First-principles data

Task: estimate the r2SCAN meta-GGA result for Ti3Au4C2 [P-3m1].
Answer: formation energy -0.6 eV per atom

When TiSi2 (Fddd) is measured, the bulk modulus is 148.9 GPa (single crystal, Hill average of Nakamura's measured elastic constants).
Q: What does r2SCAN meta-GGA give for C54 TiSi2?
A: The bulk modulus is 149 GPa.

Q: What does r2SCAN+rVV10 give for Hf2ReN5 [Pnnm]?
A: The density is 8.19 g/cm³, the energy above competing phases is 115 meV/atom and the cohesive energy is 6.72 eV/atom.

Q: What does r2SCAN+rVV10 give for Cs2SnTe4 [C2/c]?
A: The formation energy is -0.7 eV per atom.

Q: What does r2SCAN meta-GGA give for Rb2TcO4 [I4/mmm]?
A: The shear modulus is 32 GPa and the Young's modulus is 82 GPa.

Q: What does r2SCAN meta-GGA give for a MoGaAl(111) slab [Fdd2]?
A: The surface energy is 1.7 J/m².

Q: What does r2SCAN meta-GGA give for Os2GaAl3 [Amm2]?
A: The magnetic moment is 0.0 μB per atom.

Q: What does r2SCAN meta-GGA give for Fe3CoN [Pm-3m]?
A: The density is 7.45 g/cm³, the energy above competing phases is 137 meV/atom, the cohesive energy is 4.72 eV/atom and the states at Fermi level is 0.96 per eV per atom.

Q: What does r2SCAN meta-GGA give for the (21-34) surface of Ga5Al3GeO14 [R3]?
A: The surface energy is 1.3 J/m².

Q: What does r2SCAN+rVV10 give for a BeTe(11-20) slab [P63mc]?
A: The surface energy is 0.6 J/m².

Q: What does DFT (PBEsol) give for RbNi6In3Sb2 [P-3m1]?
A: The magnetic moment is 0.0 μB per atom.

When BaWO4 (I41/a) is measured, the formation enthalpy is -402 kcal/mol (298 K).
Task: estimate the r2SCAN+rVV10 result for scheelite-type BaWO4 [I41/a].
Answer: formation energy -2.9 eV per atom